CoNi5 (P-6m2) by PBEsol => average volume per atom 10.4 Å³/atom
BaHfO6Sc2 (R3) by PBEsol => average volume per atom 13.1 Å³/atom
wurtzite zinc telluride (P63mc), +1.5% (10-10) biaxial strain by r²SCAN+D3(BJ) => average volume per atom 28.6 Å³/atom; vs lab value: unstrained ZnTe (P63mc): volume = 27.59 Å³/atom (diffraction)
Ir3RuSr8 (Pm-3m) by HISS => average volume per atom 31.7 Å³/atom
AlAsN2Ti4 (P-6m2) by SCAN => average volume per atom 12.9 Å³/atom
HfN4Ti3 (I4/mmm) by r²SCAN+D3(BJ) => average volume per atom 10.0 Å³/atom
HgLi2O4Pb (I-42m) by r2SCAN (remark: doubtful: it relaxed to a cell whose proportions differ from the given one's by over 8%) => average volume per atom 13.2 Å³/atom
Cu2CdSiTeS3 (Cm) by r2SCAN => average volume per atom 21.1 Å³/atom
AlGeLa2 (C2) by HSE03 => average volume per atom 28.1 Å³/atom
W2Ru6AlGa3 (I4mm) by PET-MAD-S 1.6 (machine-learned potential) => average volume per atom 13.9 Å³/atom
LaN2Ti (R-3m) by r2SCAN => average volume per atom 13.0 Å³/atom
InSiTe4TlZn (I222), uniaxial strain ε = +1.5% along [100] by HSE06 => average volume per atom 31.2 Å³/atom